1. TiTaNb2N4 [P3m1, #156], -1.5% biaxial strain parallel to (0001): r2SCAN a-axis lattice constant 2.913 Å, cell parameter along the c axis 11.02 Å, theoretical density 9.651 g/cm3, mean nearest-neighbour (NN) spacing 2.164 Å, shortest N–X distance (X in the first shell) 2.134 Å, longest center-to-vertex distance in the N coordination polyhedron 2.203 Å
2. Si4CGe3 [Amm2, #38], uniaxially strained by +0.8% along [010]: GFN1-xTB (tight binding) mean atomic volume 19.7 A^3/atom
3. CaTaPd4P4 [C2/m, #12]: PBEsol density of states N(E) averaged over approximately EF ± 0.2 eV 0.242 states/eV per atom
4. ordered Sn0.4Ge0.2Si0.4 [R3m, #160], -1% biaxial strain parallel to (0001): PET-MAD-S 1.6 (machine-learned potential) E_strained − E_unstrained 2.110 meV/atom, average in-plane stress (tensile positive) -1.283 GPa
5. MgCdGa [I-4m2, #119]: PBE+D3(BJ) calculated E_gap 0.00 eV
6. Zn2SeTe [P-4m2], +0.5% biaxial strain in the (100) plane: PET-MAD-S 1.6 (machine-learned potential) mean atomic volume 25.7 A^3/atom
7. AuGaSeTe [P4/mmm, #123]: PBE (remark: without LO-TO splitting) top zone-centre optical mode 173 cm^-1
8. HfTi3AlN3 [P-6m2, #187], uniaxially strained by -1% along [11-20]: PBEsol density of states N(E) averaged over approximately EF ± 0.4 eV 0.277 states/eV per atom, E_strained − E_unstrained 1.334 meV/atom, uniaxial stress (+ tensile, − compressive) -3.594 GPa
9. PdNiSi [Amm2, #38]: r2SCAN+rVV10 density of states N(E) averaged over approximately EF ± 0.2 eV 0.239 states/eV per atom
10. ordered W0.5Mo0.5N [P3m1, #156]: PBEsol a-axis lattice constant 2.833 Å, cell parameter along the c axis 11.41 Å, theoretical density 12.89 g/cm3, mean nearest-neighbour (NN) spacing 2.145 Å, shortest W–X distance (X in the first shell) 2.120 Å, longest center-to-vertex distance in the W coordination polyhedron 2.229 Å
11. Pb5Ge7 [C2, #5]: LDA mean atomic volume 24.1 A^3/atom
12. ordered Mg0.5Zn0.5O [P4/mmm, #123], uniaxially strained by -3% along [110]: HSE06@PBE calculated E_gap 3.53 eV; vs observed: Mg0.5Zn0.5O (alloy): band gap = 4.5 eV (film, metastable solid solution)
13. SrCaHf2O6 [I-42m], -3.6% biaxial strain in the (001) plane: r2SCAN mean atomic volume 12.6 A^3/atom
14. nickelous bromide (NiBr2), isolated sheet, -1% in-plane uniaxial strain perpendicular to the shortest lattice vector: PBE EA 4.94 eV
15. SrPd2As2 [I4/mmm, #139], +3% biaxial strain parallel to (001): revTPSS calculated E_gap 0.00 eV; vs observed: unstrained SrPd2As2 (ThCr2Si2 type, collapsed tetragonal, I4/mmm): band gap = 0 eV (a metal, no gap)
16. K2AgTiF6 [Fm-3m, #225]: PBEsol (remark: doubtful: the cells may be in different spin or electronic states, so their differences needn't come from the stated change) mean atomic volume 16.2 A^3/atom
17. Ag2PdSn [P4/nmm, #129]: PBEsol mean atomic volume 17.3 A^3/atom
18. CoPdTe4 [P2/m], -0.8% biaxial strain in the (001) plane: PET-OMat-S (machine-learned potential) E_strained − E_unstrained 0.713 meV/atom, average in-plane stress (tensile positive) -0.594 GPa
19. ZrZn3 [Pm-3m, #221], using the TiZn3 cell parameters: PBEsol mean nearest-neighbour (NN) spacing 2.729 Å, mean bond length between the Zr site and its 12 nearest neighbours 2.729 Å
20. MgZn2S2Se [P3m1]: PET-OMat-S+D3(BJ) (machine-learned potential) lowest ω_opt(Γ) (< 0 if imaginary) 49.78 cm^-1
21. Mg3Cd3Zn2O8 [Pmm2], +3% biaxial strain in the (001) plane, other dimensions held: PBE me* 0.17 m_e
22. gallium monoarsenide (GaAs) [P63/mmc, #194], under an applied pressure of 4 GPa: PBEsol electronic density of states at the Fermi level N(EF) 0.385 states/eV per atom, mean Fermi speed 8.903 10⁵ m/s
23. LuBiO3 [I4/mcm, #140]: MACE-MPA-0 (machine-learned potential) mean atomic volume 15.7 A^3/atom
24. GaP [R-3m]: PBE calculated direct band gap 1.139 eV; vs observed: GaP (F-43m): smallest direct gap = 2.78 eV (E0 end point of the alloy series)